Computed values

With PBE, we obtain for InGaS$_{3}$ (R32) an average volume per atom of 21 Å³ per atom.

Measurements on GeO2 (P3121) find a volume of 13.54 Å³/atom (298 K, diffraction). Calculations on α-quartz GeO$_{2}$ (P3$_{1}$21) with rigid-ion Morse (force field) yield an average volume per atom of 17 Å³ per atom.

Calculations on CsKAgInBr6 (F-43m) with r2SCAN yield an average volume per atom of 33 Å³ per atom.

Calculations on Hf$_{2}$O$_{2}$STe (P2$_{1}$) with LDA yield an average volume per atom of 16 Å³ per atom.

Calculations on Y$_{2}$Ni$_{2}$BiSb (R3m) with PBE yield an average volume per atom of 22 Å³ per atom.

Calculations on IrPd2NiGe2 (P-4m2) with PBE yield an average volume per atom of 15 Å³ per atom.

With r2SCAN, we obtain for TaS$_{4}$ (P4/mcc) an average volume per atom of 19 Å³ per atom.

With PBE+D3, we obtain for luzonite-type In$_{0.75}$Ga$_{0.25}$As (P$\bar{4}$3m) an average volume per atom of 27 Å³ per atom.

With LDA, we obtain for Al4AsP3 (P-43m) an average volume per atom of 21 Å³ per atom.

In the lab, ZrPtSi (Pnma) shows a volume of 16.17 Å³/atom (295 K, diffraction). With PBEsol, we obtain for ZrPtSi (Pnma) an average volume per atom of 16 Å³ per atom.

With PBE, we obtain for SnSi$_{5}$C$_{6}$ (P31m) an average volume per atom of 11 Å³ per atom.

Calculations on SrHF (F-43m) with r2SCAN+D4 yield an average volume per atom of 16 Å³ per atom.

In the lab, SiC (51-layer polytype, R3m) shows a volume of 10.34 Å³/atom (diffraction). Calculations on 4H-SiC with PBEsol yield an average volume per atom of 10 Å³ per atom.

With PET-OMAD-S+D3(BJ) (machine-learned potential), we obtain for ordered W$_{0.5}$Mo$_{0.5}$SSe (Cm) an average volume per atom of 18 Å³ per atom.

Calculations on NbSb2O3 (P4/mmm) with r2SCAN+rVV10 yield an average volume per atom of 15 Å³ per atom.

With PBEsol, we obtain for TlNaF2 (R-3m) an average volume per atom of 16 Å³ per atom.

In the lab, K5AuAs2 (P63/mmc) shows a volume of 34.15 Å³/atom (diffraction). With PBEsol, we obtain for K$_{5}$AuAs$_{2}$ (P6$_{3}$/mmc) an average volume per atom of 34 Å³ per atom.

Calculations on ordered Si$_{0.375}$Ge$_{0.625}$ (P$\bar{4}$3m) with MACE-MPA-0 (machine-learned potential) yield an average volume per atom of 22 Å³ per atom.

With PET-OMat-S (machine-learned potential), we obtain for B2 CsBr an average volume per atom of 42 Å³ per atom.

With PBEsol, we obtain for BaPb (Cmcm) an average volume per atom of 40 Å³ per atom.

Calculations on Hf3ZrTi2C3N3 (P31m) with PET-OMAD-S (machine-learned potential) yield an average volume per atom of 11 Å³ per atom.

With GFN1-xTB (tight binding), we obtain for Al3InP4 (P-43m) an average volume per atom of 23 Å³ per atom.

With PET-MAD-S 1.6 (machine-learned potential), we obtain for Y2ScIn3N6 (Pm) an average volume per atom of 15 Å³ per atom.

With PBE+D3(BJ), we obtain for SnPtS$_{3}$Se (Pm) an average volume per atom of 21 Å³ per atom.